## PdNiGe2 in Pmn21, (100) surface, 3.5 Å film
PET-OMat-S (machine-learned potential) results
surface energy γ: 0.92 J/m²

## FeCo2Pd in P4mm, (110) surface plane, slab thickness = 7.5 Å
PET-OMat-S (machine-learned potential) results
surface energy γ: 2.04 J/m²

## GeZrO4 in P21/m, (010) surface plane, slab thickness = 5.6 Å
DFT-PBE results
calculated lowest direct band-gap energy E_dir: 3.439 eV

## CsKNaAlH6 in F-43m
DFT-PBEsol results
crystallographic density Dx: 2.677 g/cm3
mean nearest-neighbour (NN) spacing: 2.072 angstrom
a: 8.271 angstrom
average distance from Cs to its 12 nearest neighbors: 2.938 angstrom
average distance from K to its 12 nearest neighbors: 2.938 angstrom

## MoSSe in P-3m1
DFT (LDA) results
calculated widest band gap in the vicinity of the Fermi level: 0.513 eV
calculated energy gap between occupied and unoccupied states: 0.513 eV
observed: MoSSe (P3m1): optical gap = 1.68 eV (film, 1 layer, photoluminescence)

## body-centered cubic W, (110) surface plane, slab thickness = 4.5 Å
DFT-PBE results
workfunction: 4.67 eV
observed: work function = 5.25 eV ((110) face, clean surface before Cs exposure)

## RhCuF8 in Imm2, (100) surface, 6.2 Å film
DFT (LDA) results
surface energy γ: 0.98 J/m²

## HfSn2Te6, sheet
DFT (LDA) results
workfunction: 5.35 eV

## CaH4CdO4 in P2/m, sheet, 2L
PBE+D3(BJ) results
electron affinity (EA): 1.80 eV

## schafarzikite-type ZnSb2O4, lead-for-antimony substitution, sublattice concentration 1/8
RPBE results
remark: doubtful: the cell isn't fully relaxed
net μ_spin per cell: 0.996 μ_B
maximum atom-resolved spin moment: 0.246 μ_B

## AlIn3 in Pm-3m
rSCAN results
remark: doubtful: the cell and its end members may not have kept one structure
mixing enthalpy (reference states: Al and In, both in space group Fm-3m): 140.5 meV per atom

## MoSeTe in P-3m1, antimony-for-selenium substitution, sublattice concentration 1/8
PET-OMat-S (machine-learned potential) results
remark: doubtful: it includes the strain energy of another functional's geometry
ΔE_sub: 1.51 eV